DFT results

When hcp Sc [P63/mmc] is calculated with DFT (PBE), the volume is 24.7 Å^3/atom. When Sc (P63/mmc) is measured, the volume is 24.97 Å³/atom (diffraction).

We ran r2SCAN meta-GGA on MgZnS2 [P-4m2] and found that its average high-frequency dielectric constant is 4.538, its mean long-wavelength refractive index is 2.130 and its linear birefringence (e-ray index minus o-ray index) is -0.031.